ordered Cd0.75Zn0.25Te in Pm by Stillinger-Weber (force field) => atomic volume 32.5 Å³/atom
Al1 B1 N2 in P-6m2 by PBE+D3 => atomic volume 12.6 Å³/atom
Fe1 Nb1 Sb1 in F-43m by DFT-PBEsol => atomic volume 17.2 Å³/atom
Fe1 O4 Ta1 in P21/c, +2.4% [100] uniaxial strain by PET-OMat-S (machine-learned potential) => atomic volume 11.6 Å³/atom
Ag2 Al3 Cu2 in I4mm, biaxially strained by +0.5% in the (001) plane by DFT-r2SCAN => atomic volume 14.6 Å³/atom
Cu1 Se1 in F-43m by DFT-PBEsol => atomic volume 19.8 Å³/atom [measured: Cu1 Se1 (P63/mmc): volume 19.31 Å³/atom (diffraction)]
Li1 Lu1 O2 in R-3m by DFT (LDA) => atomic volume 11.0 Å³/atom
body-centered cubic Mg by DFT-PBEsol => atomic volume 22.4 Å³/atom [measured: Mg (P63/mmc): volume 23.24 Å³/atom (diffraction)]
Al2 Ga3 In1 Sb6 in P3m1 by DFT-PBE => atomic volume 31.2 Å³/atom
Bi1 Sb3 Se1 Te5 in Imm2, biaxially strained by -0.75% in the (001) plane by DFT-PBEsol => atomic volume 30.0 Å³/atom
HfTaNbN3 in Cm by DFT-PBE => atomic volume 11.0 Å³/atom
Cu1 Ga1 O1 Te1 in R3m, under 2 GPa by DFT (LDA) => atomic volume 15.0 Å³/atom